{"formula": "Hf2FeN4", "sg": "P6_3/mmc", "case": "non-spin-polarized", "xc": "r²SCAN", "formation energy per atom [eV atom⁻¹]": -1.0}
{"formula": "Al2Ru3Si", "sg": "Cmmm", "case": "(100) surface plane", "xc": "r²SCAN", "WF [eV]": 4.8}
{"formula": "Li3SrCaPN4", "sg": "P21", "xc": "an estimate of Ce³⁺'s light (r²SCAN+U ΔSCF and a learned potential's force constants, scaled to measurement)", "predicted energy of the 5d–4f luminescence of Ce³⁺ [eV]": 1.31}
{"formula": "AlCd2SbO6", "sg": "P2_1/c", "xc": "r²SCAN", "incompressibility [GPa]": 201}
{"formula": "VTl3O4", "sg": "P6_3", "case": "(11-20) surface plane", "xc": "r²SCAN+rVV10", "surface energy [J/m2]": 0.3}
{"formula": "In2Tl2K2RbI7", "sg": "R-3m", "case": "hydrogen at an interstitial site", "xc": "r²SCAN, against HSE06's band edges", "position of the defect's donor level below E_CBM [eV]": 1.45, "ionization energy of the deepest defect level, measured from the nearer band edge [eV]": 1.45, "acceptor level above the VBM [eV]": 1.46}
{"formula": "Ba2Zr2TiO8", "sg": "Cm", "case": "(010) surface", "xc": "r²SCAN", "valence band maximum below the vacuum level [eV]": 5.0}
{"formula": "Hf7AlSr16O32", "sg": "Pm", "xc": "PBE0", "mass density [g/cm3]": 6.33, "decomposition energy (negative if stable) [meV atom⁻¹]": 34}
{"formula": "LuScC", "sg": "F-43m", "xc": "r²SCAN", "atomic volume [Å³/atom]": 19}
{"formula": "YNaBr4", "sg": "P2/c", "case": "(010) surface plane", "xc": "r²SCAN", "surface energy [J/m2]": 0.1}
{"formula": "RbCu2PaS4", "sg": "Ama2", "case": "(010) surface", "xc": "r²SCAN", "surface energy [J/m2]": 0.1}
{"formula": "calcite-type BaCO3", "case": "(10-14) surface plane", "xc": "r²SCAN+rVV10", "surface energy [J/m2]": 0.2}
{"formula": "CrSi2-type TaGe2", "xc": "r²SCAN+rVV10", "formation energy per atom [eV atom⁻¹]": -0.2}
{"formula": "gamma''-NbNi3", "sg": "I4/mmm", "case": "(110) surface, no spin", "xc": "r²SCAN", "WF [eV]": 4.6}
{"formula": "Zr7RhInAl", "sg": "P4/mmm", "case": "neutral In vacancy, In-rich", "xc": "r²SCAN", "defect formation energy [eV]": 3.7}
{"formula": "InGaN2", "sg": "Pmc21", "case": "(010) surface", "xc": "r²SCAN+rVV10", "surface energy [J/m2]": 1.8}
{"formula": "orthorhombic GeS2", "xc": "r²SCAN+rVV10", "incompressibility [GPa]": 23, "experiment": "GeS2 (amorphous): bulk modulus = 13.5 GPa"}
{"formula": "Rh2HoP2", "sg": "I4/mmm", "xc": "r²SCAN", "shear modulus of elasticity [GPa]": 81, "elastic modulus [GPa]": 213}
{"formula": "Zr4MgO9", "sg": "C2/m", "xc": "HSE06", "calculated energy gap [eV]": 5.3}
{"formula": "NiCoTi2Sb2", "sg": "P-4m2", "case": "(201) surface plane, non-spin-polarized", "xc": "r²SCAN", "surface energy [J/m2]": 1.5}
{"formula": "PbCaSiO5", "sg": "C2/c", "xc": "r²SCAN", "formation energy per atom [eV atom⁻¹]": -2.4}
{"formula": "La6Ac2O10NF", "sg": "Pm", "xc": "r²SCAN", "atomic volume [Å³/atom]": 17}
{"formula": "ScB2C2", "sg": "Pbam", "xc": "r²SCAN", "incompressibility [GPa]": 199}
{"formula": "SrHf7O15", "sg": "P-1", "xc": "an estimate of Ce³⁺'s light (PBEsol ΔSCF and a learned potential's force constants, scaled to measurement)", "predicted energy of the 5d–4f luminescence of Ce³⁺ [eV]": 2.92}